Calculations on CsS2 in I4/mmm with PBEsol yield a wavenumber of the lowest-lying optical phonon at the Brillouin zone centre (negative if imaginary) of 100.6 cm⁻¹. With optB88-vdW, we obtain for HfSi5C6 in P3m1 (remark: doubtful: it includes the strain energy of another functional's geometry) an E_form of -0.25 eV per atom. Calculations on Hf2Zr3O10 in R-3m (+3% biaxial strain in the (0001) plane) with PBEsol yield a hole eff. mass (directional harmonic avg.) of 0.711 m_0, a ΔE vs. the undeformed cell of 17.15 meV/atom and an average of the two in-plane principal stresses (tension taken as positive) of 8.502 GPa. Calculations on Ag5PS4Cl2 in Amm2 with LDA yield a cell volume per atom of 19.6 A^3/atom. In experiments on it, the volume is 21.53 Å³/atom (diffraction). With r2SCAN, we obtain for lautite (CuAsS) in Pnma a lattice parameter a of 11.34 angstrom, a lattice parameter b of 3.770 angstrom, a c lattice constant of 5.411 angstrom, a theoretical density of 4.897 g cm⁻³ and a mean distance to the closest neighbouring atom of 2.270 angstrom. In the lab, it shows a = 11.356, b = 3.754, c = 5.453 Å (diffraction, on the paper's own axes). In the lab, CuAsS (lautite, Pna21) shows a density of 4.9 g/cm³. Calculations on SnAgNaCdSe4 in C2 (under an applied pressure of 2 GPa) with HSE06@PBE yield a calculated E_g (direct) of 1.363 eV. Calculations on Li2PbGeTe4 in I-4 with HSE06@PBE yield a calculated band gap E_g of 0.58 eV. With PBEsol, we obtain for W2TiCN2 in Amm2 a cell volume per atom of 10.0 A^3/atom.